First-principles data

In the lab, Li2MgGeO4 (orthorhombic Pmn2_1, Pmn21) shows a band gap of 5.47 eV (powder, 300 K, diffuse reflectance spectroscopy). Calculations on Li2MgGeO4 (space group P4122) with HSE yield a calculated direct band gap of 6.35 eV.
With r²SCAN, we obtain for interstitial H in CaNi4Zn2 (space group P42/mnm) a binding energy of a single interstitial H atom of 0.51 eV, a ΔV_rel(H_i) of 1.8 Å3 and a difference in total cell magnetic moment (with minus without one interstitial H atom) of 0.00 μB.
Calculations on La2In (space group P63/mmc) with r²SCAN yield a formation energy per atom of -0.48 eV/atom.
Calculations on SmNiGe (space group P4/nmm) with r²SCAN (remark: 4f levels left out) yield a calculated E_gap of 0.00 eV.
Calculations on Cu on Pd(100), at 345 K and 0.001 ML/s with GGA-PBE yield an intralayer diffusion barrier of 0.674 eV.
Calculations on a (210)-oriented Co3NiB4 surface (space group Pm) with r²SCAN yield a r2SCAN H2O(g) dissociative chemisorption barrier of 0.36 eV, an Ea(H2O* dissociation, r2SCAN) of 0.97 eV, a r2SCAN TS energy for H2O dissociation relative to the gas-phase molecule and clean surface of 0.36 eV, an adsorption energy of intact H2O (r²SCAN) of -0.62 eV and an E_ads(dissociated H2O, adjacent fragments, r2SCAN) of -0.84 eV.
With r²SCAN, we obtain for elpasolite Cs2LiLuCl6 a total magnetic moment per atom of 0.00 μB/atom.
With r²SCAN, we obtain for LiScS2 (space group R-3m) a formation energy per atom of -2.02 eV/atom.
Calculations on Ti5NiSb2 (space group I4/mcm) with r²SCAN yield a formation energy per atom of -0.51 eV/atom.
Calculations on Ta7Mo2Sb (space group P4/nmm) with r²SCAN+rVV10 yield a density of 14.40 g/cm3, an E_hull (compound itself excluded from the hull) of 66 meV atom⁻¹, an E_coh of 7.41 eV/atom and a total DOS at the Fermi energy of 0.85 per eV per atom.
Experiment gives AgF (Fm-3m) a formation enthalpy of -204.6 kJ/mol (298 K). With r²SCAN, we obtain for rock-salt AgF (space group Fm-3m) a formation energy per atom of -1.14 eV/atom.
Calculations on YNbSi (space group P4/nmm) (compare: mixture) with LDA against the same mixture yield a LDA decomposition energy (compound minus competing-phase mixture) of -13 meV atom⁻¹.
With r²SCAN+rVV10, we obtain for MgGa2GeO6 (space group R3) a formation energy per atom of -2.26 eV/atom.
With GGA-PBE, we obtain for a (1-10)-oriented Cs7Li2Si2O8 surface (space group P-1) a work function of 1.45 eV.
With r²SCAN, we obtain for K4Mo3O10(OH)2 (space group P1) a calculated E_gap of 4.39 eV.
When RbLaO2 (R-3m) is measured, the volume is 19.82 Å³/atom (diffraction). With r²SCAN+rVV10, we obtain for RbLaO2 (space group R-3m) a V/N of 19.5 Å3/atom.
With r²SCAN, we obtain for Mg2In (space group P-62m) a density of 4.01 g/cm3, an E_hull (compound itself excluded from the hull) of -7 meV atom⁻¹, an E_coh of 2.07 eV/atom and a total DOS at the Fermi energy of 0.32 per eV per atom.
With r²SCAN, we obtain for Ga-doped Si (10^19 cm⁻³) grown at 700 °C (remark: an upper limit) a log₁₀ of the concentration of compensating charges in cm⁻³ of 12.
Calculations on Ge: the Ge(001) surface with 3 P and 3 H added, structure a2b51d with PBEsol yield an energy relative to the starting structure of 0.47 eV.
Calculations on Tb2ThAl6 (space group P-3m1) with r²SCAN yield a V/N of 20.7 Å3/atom.
Calculations on Ru: the Ru(0001) surface with 3 N and 2 H added, structure eebe3c with PBEsol yield an energy relative to the starting structure of -1.28 eV.
With HSE, we obtain for K2Au2ZrTe4 (space group C222) a calculated E_gap of 1.67 eV.
With r²SCAN, we obtain for Al-doped 4H-SiC (N_Al = 10^17.55 cm⁻³, T_growth = 1500 °C, anion share = 0.8) (remark: an upper limit) a log₁₀ of the concentration of compensating charges in cm⁻³ of 12.
With PBE with saddles, we obtain for Cu–0.09% Ta with a grain size of 200 nm and Σ5(100) twist grain boundaries an activation energy for host-metal diffusion in the solute-covered grain boundary of 1.18 eV, a residual solute concentration in the matrix of 0.057 at%, a segregation energy E_seg of -0.570 eV and a log₁₀ of the time to failure in hours of 4.10.